Benchmark for NaNbS2 (P63/mmc)

Lattice constant a. Calculations give 3.375 Å with PBEsol, 3.419 Å with PBE and 3.413 Å with r2SCAN. In the lab it is 3.366 Å (diffraction) and 3.336 Å.

Lattice constant c. Calculations give 14.17 Å with PBEsol, 14.26 Å with PBE and 14.12 Å with r2SCAN. Experiment gives 14.52 Å (diffraction).

Volume. Calculations give 18.45 Å³/atom with revPBE, 18.05 Å³/atom with PBE, 16.7 Å³/atom with HSE06+D3, 17.27 Å³/atom with HSEsol, 18.05 Å³/atom with PW91, 17.4 Å³/atom with PET-OMat-S+D3(BJ) (machine-learned potential), 17.63 Å³/atom with HSE06, 17.54 Å³/atom with PET-OMAD-S (machine-learned potential), 17.48 Å³/atom with PBEsol, 16.94 Å³/atom with LDA, 17.67 Å³/atom with r2SCAN+rVV10, 18.07 Å³/atom with CHGNet 0.3.0 (machine-learned potential), 17.88 Å³/atom with r2SCAN and 18.24 Å³/atom with PET-OMat-S (machine-learned potential). Experiment gives 17.81 Å³/atom (diffraction).